First-principles data

* Ag2ZnSnS4 (I-4): SevenNet-0 (machine-learned potential) volume 23.7 Å³/atom
* cubic ZnAgPdHf (F-43m, No. 216): r²SCAN calculated band gap 0.00 eV
* orthorhombic MoScN3 (Ama2, No. 40), (100) plane strained biaxially by +4.5%: rMS-RPBEl calculated band gap 1.21 eV
* orthorhombic NbHf3C2N2 (Cmmm, No. 65): GGA-PBEsol elastic Debye temperature 581.6 K
* hexagonal AuNiBa2As2 (P-6m2, No. 187): r²SCAN (remark: doubtful) resistivity from phonons at 300 K (along c) 8371 μΩ cm
* orthorhombic Li2KAs (Pmmn, No. 59): PET-OMAD-S+D3(BJ) (machine-learned potential) formation energy -0.62 eV/atom
* InBSb2 (R3m): r²SCAN formation energy 0.32 eV/atom
* cubic Zn3CaO4 (Pm-3m, No. 221): r²SCAN calculated band gap 1.38 eV
* tetragonal Ir2Ti2Eu (I4/mmm, No. 139): GGA-PBEsol volume 19.2 Å³/atom
* chalcopyrite MgSiN2 (I-42d): GGA-PBEsol (remark: without LO-TO splitting) highest zone-center phonon frequency 866 cm-1; vs measured: MgSiN2 (wurtzite-derived orthorhombic, Pna21): highest zone-centre phonon 1026 cm⁻¹ (powder, Raman)
* trigonal In2AuPd (P-3m1, No. 164), (0001) plane strained biaxially by -3%: r²SCAN lattice constant a 4.103 Å, lattice constant c 5.703 Å, density 10.64 g/cm³, mean distance to the nearest neighbour 2.745 Å, shortest distance from In to its first shell of neighbours 2.724 Å, longest distance from In to its first shell of neighbours 2.807 Å
* hexagonal VZr2C (P-6m2, No. 187): r2SCAN+SOC density of states within about 0.2 eV of the Fermi level 1.002 states/eV per atom